First-principles data

Within r²SCAN, Al3BC (P63/mmc) is found to have a ΔEf of -0.19 eV/atom.

Within r²SCAN, Lu3Th (No. 221) is found to have a ΔEf of 0.05 eV/atom.

6H-RbMgCl3 was studied in HSE06, where its calculated electronic band gap equals 6.32 eV.

Within r2SCAN+rVV10, TiSiTe (No. 129) is found to have a magnetic moment per atom of 0.00 μB/atom.

Within r2SCAN+rVV10, K2MoO2S2 (No. 15) (remark: without LO-TO splitting) is found to have a highest phonon wavenumber at q = 0 (without LO–TO splitting) of 882 1/cm.

Within r²SCAN, BaSiN2 (C2/c) (remark: without LO-TO splitting) is found to have a highest phonon wavenumber at q = 0 (without LO–TO splitting) of 923 1/cm.

Ag2HgI4 (No. 82) was studied in r²SCAN, where its ΔEf equals -0.34 eV/atom.

Within HSE06, Ca2MgWO6 (No. 148) is found to have a calculated electronic band gap of 4.88 eV.

AcCl3 (No. 176) was studied in Boltzmann equation in r2SCAN+rVV10, where its isotropically averaged lattice contribution to the thermal conductivity at 300 K (vdW-corrected r2SCAN) equals 2.68 W/(m K).

NaCuS (No. 187) was studied in r2SCAN+rVV10, where its magnetic moment per atom equals 0.00 μB/atom.

HfNb2Te2 (No. 123) (wavelength: 633, thickness: 10) was studied in r2SCAN+rVV10, where its smallest principal value of ħω_p equals 0.94 eV, its 633 nm reflectivity equals 45 %, its plasmonic figure of merit −ε′/ε″ at 633 nm equals 0.00, its L* equals 72, its CIELAB a* equals 1 and its b* component in CIE L*a*b* color space equals 1.

WOI3 (No. 71) was studied in HSE06, where its calculated electronic band gap equals 0.91 eV.

Within r²SCAN, CsRbO (No. 160) is found to have an electronic contribution to the dielectric constant from r2SCAN of 3.74.

Sr3MgGe2O8 (No. 14) was studied in r²SCAN, where its ΔEf equals -2.67 eV/atom.

SbOF (P41) was studied in r2SCAN+rVV10, where its ΔEf equals -1.89 eV/atom.

CsBiS2 (No. 166) was studied in r2SCAN+rVV10, where its static relative permittivity equals 43.8.

Within PBEsol, V3Re3OsSi (R-3m) is found to have a density of 14.48 g cm⁻³ and an electronic DOS g(EF) of 0.40 per eV per atom.

Within r2SCAN+rVV10, CsLaSnSe4 (No. 4) is found to have a magnetic moment per atom of 0.00 μB/atom.

Within r²SCAN, Cu2P2SeS (No. 9) (remark: without LO-TO splitting) is found to have a highest phonon wavenumber at q = 0 (without LO–TO splitting) of 466 1/cm.

RhAsS (No. 31) (temperature: 300) was studied in r²SCAN, where its largest eigenvalue of κ_lat (r2SCAN, phonon BTE, T = 300 K) equals 44.63 W/(m K), its worst-direction phonon thermal conductivity kph at 300 K (Boltzmann transport, r2SCAN) equals 31.43 W/(m K), its lattice thermal conductivity anisotropy ratio κ_max/κ_min at 300 K (BTE, r2SCAN) equals 1.42, its average lattice thermal conductivity κL at 300 K without isotope scattering (Boltzmann transport equation, r2SCAN) equals 36.84 W/(m K), its average frequency-normalised phonon linewidth at 300 K (Boltzmann transport, r2SCAN) equals 0.3 % and its wave-like tunneling fraction of the lattice thermal conductivity at 300 K from the Boltzmann transport equation with r2SCAN equals 0.0 %.

rock-salt LaO was studied in isotropic Eliashberg theory in PBEsol, where its superconducting transition temperature from isotropic Eliashberg theory equals 2.8 K.

YScRu2Rh2 (No. 44) was studied in r2SCAN with the coupling to phonons, where its electronic specific heat coefficient γ calculated with r2SCAN equals 16.12 mJ/(mol K²).

Within perturbation theory (r2SCAN), B1 ZnO (temperature: 300, bands: hse06, carriers: electrons, doping: 19) is found to have a high-frequency dielectric constant used as input to AMSET of 4.8.

Within G0W0@r2SCAN, KP2N3F2 (P31m) is found to have a calculated smallest vertical QP gap minus fundamental QP gap (G₀W₀ without e–h interaction) of 0.59 eV.

Within r2SCAN with independent particles and r2SCAN's gap, at long wavelengths, α-Zr2N2S (gap: own, wavelength: 589, thickness: 500) is found to have an index of refraction n(λ → ∞) at the independent-particle level of 2.95 and an independent-particle birefringence Δn in the long-wavelength limit of 0.031.

CaHgO2 (No. 166) (temperature: 300, bands: hse06, doping: 19) was studied in Boltzmann transport at a constant relaxation time (r2SCAN's bands fitted to HSE06's, with spin-orbit coupling), where its n-type Seebeck coefficient S (10¹⁹ cm⁻³, 300 K, CRTA) equals -400 μV K⁻¹, its electron conductivity effective mass at 300 K and a carrier concentration of 10¹⁹ cm⁻³ equals 0.69 m0, its complexity factor at 300 K under 10¹⁹ cm⁻³ electron doping equals 5.8, its power factor S²σ at optimal electron doping at 300 K for a relaxation time of 10 fs equals 19.5 μW/(cm K²), its n-type PF_max (best axis, 300 K, τ = 10 fs) equals 27.1 μW/(cm K²) and its n-type PF_best/PF_worst at 300 K and the optimal doping for the best axis equals 6.5.

Within r²SCAN, NaCdP (Pnma) is found to have a density of 4.41 g cm⁻³, an E_hull (compound itself excluded from the hull) of -96 meV atom⁻¹ and a cohesion energy of 2.30 eV/atom.

SrGeH (No. 63) was studied in PBEsol with the coupling to phonons, where its electronic heat capacity coefficient γel equals 2.74 mJ/(mol K²).

Within r²SCAN, YAlO3 (No. 167) is found to have a magnetic moment per atom of 0.00 μB/atom.

Within PBEsol, at 300 K with vibrations, Tl3PbBi (No. 107) is found to have a mean atomic volume at T = 300 K from the PBEsol functional with lattice vibrations of 30.22 A^3/atom.

Experiment gives HfGeSe (P4/nmm) a volume of 18.61 Å³/atom (diffraction). HfGeSe (No. 129) was studied in r2SCAN+rVV10, where its cell volume per atom equals 18.6 A^3/atom.

Fe4ZnB4 (P-4m2) was studied in r²SCAN, where its magnetic moment per atom equals 0.85 μB/atom.